Computed values

[AM05] LiPd2Sn (Fm-3m), Au substituting for Li, 1 in 8 (remark: doubtful: it includes the strain energy of another functional's geometry): ΔE_sub = 0.9 eV
[PBE] Cu2Al3 (P-3m1), (10-10) surface, 3.6 Å film: work function = 4.3 eV
[LDA] (010) orthorhombic MgSiN2 surface, thickness t = 13.0 Å (remark: doubtful: it includes the strain energy of another functional's geometry): E_surf = 2.3 J m-2
[Stillinger-Weber (force field)] ordered ZnS0.8Te0.2 (I-4m2, #119): wavenumber of the lowest-lying optical phonon at the Brillouin zone centre (negative if imaginary) = 52.01 cm^-1
[PBE0@PBE] 2H ε-GaSe, ultrathin sheet, 1L: calculated minimum direct energy gap = 3.651 eV [experimental value: bulk GaSe (2H epsilon layered hexagonal, P-6m2): smallest direct gap 2.02 eV (300 K, optical absorption)]
[PBEsol] ordered Hf0.5Zr0.5Si (Pmc2_1, #26), tungsten-on-hafnium substitution, 12.5% W substitution: lattice parameter a = 3.757 angstrom, b-axis length = 5.219 angstrom, lattice parameter c = 6.844 angstrom, mean distance between the dopant and its 7 nearest neighbours = 2.688 angstrom, relative variation of the volume per atom = -1.280 %
[PBE] Al6C3SeS2, slab model of the (10-10) surface, ~10 Å thick ({11-20} of the parent hexagonal lattice), outermost Al replaced by Ga: ionization potential (IP) = 4.9 eV
[MACE-MPA-0+D3(BJ) (machine-learned potential)] ordered AlSe0.875S0.125 (Cm, #8), neutral selenium vacancy (site 3 of 7), 32-atom supercell, referenced to the pure elements: energy of formation = 3.2 eV
[SevenNet-0+D3(BJ) (machine-learned potential)] rhombohedral alite (Ca3SiO5), neutral calcium vacancy (site 1 of 3), 27-atom supercell, referenced to the pure elements: energy of formation = 7.9 eV
[PBEsol] PtCu5 (C2/m, #12): mean atomic volume = 12 Å³/atom
[PBEsol] Mg2Ge3O8, slab model of the (100) surface, thickness t ≈ 10 Å (ordered-cell indices), Zn substitution at the outermost Mg sites: ionization potential (IP) = 6.8 eV
[AM05] BN (P-6m2, #187), ultrathin sheet, number of layers: 4: calculated minimum direct energy gap = 4.318 eV [experimental value: BN (hexagonal (h-BN), P63/mmc): smallest direct gap 6.4 eV (film, 300 K, photocurrent spectroscopy)]
[PBE] (11-20) GaVGe2 surface (P3m1, #156), thickness t = 4.1 Å (remark: doubtful: it includes the strain energy of another functional's geometry): E_surf = 0.5 J m-2
[PET-MAD-S 1.6 (machine-learned potential)] Hg2ZnTeS2 (Imm2, #44): E_f = -0.4 eV per atom
[PBE] TiNb2CN2 (I4mm, #107): lattice parameter a = 3.111 angstrom, lattice parameter c = 13.16 angstrom
[PBEsol+D3] ordered AlSe0.5S0.5 (R3m, #160), ultrathin sheet, number of layers: 2: ionization potential (IP) = 5.7 eV
[LDA] Mo, slab model of the (110) surface, thickness of about 9 Å, with substitution of the outermost Mo by Ag: work function = 4.9 eV
[PBEsol] Ruddlesden–Popper Sr3V2O7, nitrogen-on-oxygen substitution (site 3 of 3), 14.3% N substitution: lattice parameter a = 3.812 angstrom, lattice parameter c = 20.12 angstrom, mean distance between the dopant and its 2 nearest neighbours = 1.855 angstrom, relative variation of the volume per atom = 0.522 %
[RPBE] FeB, slab model of the (001) surface, thickness of about 7 Å, with substitution of the outermost B by Ga: net magnetization = 0.7 Bohr magnetons per atom
[PBE] ZrGeO4 (Cmmm), (100) surface, 6.5 Å film: calculated minimum direct energy gap = 1.664 eV
[PBE] ordered Si1.5Ge0.5C (P2_1, #4): near-Fermi-level density of states (DOS, window half-width ≈ 0.4 eV) = 0.173 states/eV per atom
[HSE06] ordered Ba0.5Sr0.5TiO3 (Fm-3m, #225) (remark: doubtful: it includes the strain energy of another functional's geometry): mixing enthalpy with respect to I4/mcm SrTiO3 and I4/mcm BaTiO3 = 6.137 meV atom⁻¹
[PET-OMAD-S (machine-learned potential)] RuPd (P4/mmm, #123): Debye temperature derived from elastic moduli = 443.3 K
[TPSS] BaMg2P2 (P-3m1), Cu substituting for Mg, 1 in 12 (remark: doubtful: it includes the strain energy of another functional's geometry): ΔE_sub = 2.4 eV